We ran PBEsol on rock-salt NbC (Fm-3m) (-4.5% biaxial strain in the (111) plane, other dimensions held) (remark: without LO-TO splitting) and found that its highest Γ-point phonon frequency is 640 cm-1. As measured, unstrained NbC (Fm-3m) has a zone-centre TO phonon of 17 THz (zone-centre optical mode, TO and LO not distinguished).

We ran PET-OMat-S (machine-learned potential) on Pd9In2Sn (No. 164) (remark: without LO-TO splitting) and found that its highest Γ-point phonon frequency is 188 cm-1.

We ran PBE on Y2PtZn (No. 123) (remark: without LO-TO splitting) and found that its highest Γ-point phonon frequency is 181 cm-1.

When Sc2InAlN4 (No. 119) is calculated with PBEsol (remark: without LO-TO splitting), the highest Γ-point phonon frequency is 606 cm-1.

When La3Fe2AlO9 (Cmmm) is calculated with PET-OMat-S (machine-learned potential) (remark: without LO-TO splitting), the highest Γ-point phonon frequency is 702 cm-1.

When phenacite-type Ge3N4 ((0001) plane strained biaxially by +0.75%) is calculated with PBEsol (remark: without LO-TO splitting), the highest Γ-point phonon frequency is 878 cm-1. When unstrained Ge3N4 (Fd-3m) is measured, the highest zone-centre phonon is 856 cm⁻¹ (powder, Raman spectroscopy).

We ran LDA on WC-type MoP (remark: without LO-TO splitting) and found that its highest Γ-point phonon frequency is 417 cm-1. Experiment gives it a highest zone-centre phonon of 409 cm⁻¹ (single crystal, Raman at room temperature).

We ran PET-OMAD-S (machine-learned potential) on MgZn3S2Te2 (P3m1) (remark: without LO-TO splitting) and found that its highest Γ-point phonon frequency is 343 cm-1.